{"compound": "MnSi", "space_group": "P213", "system": "lattice parameters set to MnGe values", "method": "DFT-PBE", "density of states within about 0.2 eV of the Fermi energy [states/eV per atom]": 0.652, "spin polarization near the Fermi level [%]": 2.04, "largest on-site spin moment [μ_B]": 2.045, "measured": "unstrained MnSi (B20, P213): ordered moment 0.4 μB (for Mn, approximate, low-temperature helical phase)"}
{"compound": "F6HfLi2", "space_group": "P-31m", "method": "DFT-r2SCAN", "atomic volume [Å3/atom]": 10.7, "measured": "volume 11.06 Å³/atom (293 K, diffraction)"}
{"compound": "GaNbO4", "space_group": "Cmmm", "system": "(001) biaxial strain, ε = +1%", "method": "DFT-PBE", "energy relative to the unstrained structure [meV atom⁻¹]": 2.000, "average in-plane normal stress (+ tensile, − compressive) [GPa]": 3.146}
{"compound": "Mn2O4Rb3", "space_group": "Cmcm", "method": "PBE+U", "E_f [eV per atom]": -1.70}
{"compound": "Cl2Sb2VZr", "system": "2D form", "method": "DFT (LDA)", "density of states within about 0.2 eV of the Fermi energy [states/eV per atom]": 0.600}
{"compound": "CoNi2Si6", "space_group": "P-3m1", "system": "+1% biaxial strain in the (0001) plane", "method": "SCAN", "density of states within about 0.2 eV of the Fermi energy [states/eV per atom]": 0.177}
{"compound": "Ge2O6ScTa", "space_group": "Fm-3m", "system": "under 3 GPa", "method": "DFT-PBE", "atomic volume [Å3/atom]": 12.9}
{"compound": "Ag3In", "space_group": "P-6m2", "method": "DFT-r2SCAN", "stiffness matrix element C13 [GPa]": 67.49, "stiffness matrix element C33 [GPa]": 135.8, "stiffness matrix element C44 [GPa]": 27.55, "Poisson's ratio ν_H in the Hill approximation": 0.377, "longitudinal sound velocity v_l (polycrystalline) [km s⁻¹]": 3.445, "transverse elastic wave velocity in the polycrystal [km s⁻¹]": 1.530}
{"compound": "L21 Fe2SnTi", "system": "(001) biaxial strain, ε = -1.5%", "method": "PET-OMAD-S (machine-learned potential)", "remark": "without LO-TO splitting", "highest phonon wavenumber at q = 0 (without LO–TO splitting) [1/cm]": 279}
{"compound": "NTi", "system": "(110) biaxial strain, ε = +1.5%", "method": "GFN1-xTB (tight binding)", "energy relative to the unstrained structure [meV atom⁻¹]": 5.532, "average in-plane normal stress (+ tensile, − compressive) [GPa]": 5.671}
{"compound": "In2O2Te", "space_group": "I4/mmm", "method": "LAK", "atomic volume [Å3/atom]": 18.5}
{"compound": "CsI", "space_group": "Fm-3m", "system": "+3% biaxial strain in the (001) plane", "method": "PBE+D3(BJ)+SOC", "atomic volume [Å3/atom]": 60.2, "measured": "unstrained CsI (Pm-3m): volume 47.62 Å³/atom (diffraction)"}
{"compound": "ReSSe", "space_group": "P-3m1", "method": "LDA (VWN)", "density of states within about 0.2 eV of the Fermi energy [states/eV per atom]": 0.640}
{"compound": "ordered Cd0.75Hg0.25Te", "space_group": "P-43m", "system": "(001) biaxial strain, ε = -1%", "method": "PET-OMat-S+D3(BJ) (machine-learned potential)", "energy relative to the unstrained structure [meV atom⁻¹]": 0.569, "average in-plane normal stress (+ tensile, − compressive) [GPa]": -0.284}
{"compound": "ordered Sn0.1Ge0.7Si0.2", "space_group": "R3m", "method": "GFN1-xTB (tight binding)", "atomic volume [Å3/atom]": 24.6}
{"compound": "As", "space_group": "Cmce", "system": "+3% [001] uniaxial strain", "method": "PBE+D3(BJ)", "maximum distance from As to its first-shell neighbors [Å]": 2.506, "mean strain normal to the load axis [%]": -0.591}